{"compound": "B1 barium monoselenide", "method": "HSEsol", "computed direct gap E_g,dir [eV]": 2.971, "experiment": "smallest direct gap = 3.66 eV (NaCl structure, 2 K, at X)"}
{"compound": "zinc blende aluminium arsenide", "system": "+0.75% biaxial strain in the (001) plane", "method": "GW (G₀W₀@LDA)", "computed direct gap E_g,dir [eV]": 2.178, "experiment": "unstrained AlAs (zincblende, F-43m): smallest direct gap = 3.14 eV (300 K, transmission)"}
{"compound": "Cl1 H1 Na2", "space_group": "P4/mbm", "method": "HSE06@PBE", "computed direct gap E_g,dir [eV]": 4.345}
{"compound": "Al1 In2 P3", "space_group": "P3m1", "method": "HSE06@PBE", "computed direct gap E_g,dir [eV]": 1.948}
{"compound": "ZnS", "space_group": "P63mc", "system": "started as P63mc (form 1)", "method": "PBE0@PBE", "computed direct gap E_g,dir [eV]": 4.164, "experiment": "ZnS (cubic, F-43m): band gap = 3.68 eV (298 K)"}
{"compound": "Li2 Nb1 O6 Ta1", "space_group": "Pmm2", "method": "DFT-PBEsol", "computed direct gap E_g,dir [eV]": 1.982}
{"compound": "MgCdTe2", "space_group": "R3m", "method": "DFT-PBE", "computed direct gap E_g,dir [eV]": 1.381}
{"compound": "Cd4 Se1 Te3", "space_group": "P3m1", "method": "DFT-PBE", "computed direct gap E_g,dir [eV]": 0.317}
{"compound": "MgSnO2", "space_group": "I4mm", "method": "DFT (LDA)", "computed direct gap E_g,dir [eV]": 1.944}
{"compound": "zinc silicon nitride (ZnSiN₂)", "space_group": "R3m", "system": "at 9 GPa", "method": "PBE+D3(BJ)", "computed direct gap E_g,dir [eV]": 0.909}
{"compound": "Al3 As1 P1 Sb1", "space_group": "P3m1", "method": "DFT (LDA)", "computed direct gap E_g,dir [eV]": 0.738}
{"compound": "wurtzite InP", "space_group": "P63mc", "method": "DFT (LDA)", "computed direct gap E_g,dir [eV]": 0.567, "experiment": "InP (P63mc): band gap = 1.42 eV (nanostructure, 300 K, photoluminescence)"}
{"compound": "Ge1 N8 Si3 Sn1 Zr1", "space_group": "R3m", "system": "+1.2% uniaxial strain along [0001]", "method": "PBE0@PBE", "computed direct gap E_g,dir [eV]": 2.773}
{"compound": "Ta2O5", "space_group": "Cmmm", "method": "DFT (LDA)", "computed direct gap E_g,dir [eV]": 2.695, "experiment": "Ta2O5 (Amm2): band gap = 4.0 eV (powder, diffuse reflectance)"}
{"compound": "TlScS2", "space_group": "P63/mmc", "system": "+2% biaxial strain in the (0001) plane", "method": "DFT-HSE06", "computed direct gap E_g,dir [eV]": 2.405}
{"compound": "elpasolite cesium sodium yttrium fluoride", "method": "PBE0@PBE", "computed direct gap E_g,dir [eV]": 9.822}
{"compound": "Ca1 Cd1 F4", "space_group": "P4/mmm", "system": "+1.6% biaxial strain in the (100) plane, other dimensions held", "method": "MS2", "computed direct gap E_g,dir [eV]": 4.389}
{"compound": "germanium monoselenide (GeSe)", "system": "ultrathin sheet", "method": "DFT (LDA)", "computed direct gap E_g,dir [eV]": 0.821}
{"compound": "Al2 Lu1 O6 Sc1", "space_group": "P3̄m1", "system": "+2.25% shear strain between [0001] and [1-100]", "method": "DFT-PBEsol", "computed direct gap E_g,dir [eV]": 3.958}
{"compound": "Be2 S1 Te3 Zn2", "space_group": "Cm", "system": "+3% biaxial strain in the (001) plane, other dimensions held", "method": "r2SCAN+D3(BJ)", "computed direct gap E_g,dir [eV]": 1.674}
{"compound": "cubic lanthanum scandium oxide", "method": "GW (G₀W₀@PBE)", "computed direct gap E_g,dir [eV]": 3.541, "experiment": "LaScO3 (Pnma): band gap = 6.0 eV (onset of optical conductivity)"}
{"compound": "In5AlN6", "space_group": "R3", "system": "-3.6% biaxial strain in the (0001) plane, other dimensions held", "method": "HSE06@PBE", "computed direct gap E_g,dir [eV]": 1.269}
{"compound": "Al2 Bi1 O6 Sc1", "space_group": "I4̄2m", "method": "DFT-PBE", "computed direct gap E_g,dir [eV]": 2.739}
{"compound": "As1 B4 P2 Sb1", "space_group": "Pmm2", "method": "DFT-r2SCAN", "computed direct gap E_g,dir [eV]": 0.946}